DFT results

* orthorhombic Ba2ZrTiO6 (space group No. 38), +3% isotropic strain within the (001) plane: HSE theoretical minimum direct band gap 4.508 eV
* 2H-silver gallium oxide, (0001)-plane biaxial strain: -3.6%, cell clamped out of plane: GW (G₀W₀@PBE) theoretical minimum direct band gap 2.950 eV; vs measured: unstrained AgGaO2 (β, cristobalite structure, Pna21): band gap 2.18 eV
* willemite-II Si3N4 (space group I-43d): GGA-PBEsol theoretical minimum direct band gap 4.128 eV; vs measured: Si3N4 (c (cubic), Fd-3m): band gap 4.8 eV
* rock-salt AgCl (space group Fm-3m), +3% shear strain between [001] and [110]: GFN1-xTB (tight binding) theoretical minimum direct band gap 3.132 eV; vs measured: unstrained AgCl (Fm-3m): smallest direct gap 5.1 eV (roughly, at an unstated temperature, from the absorption edge)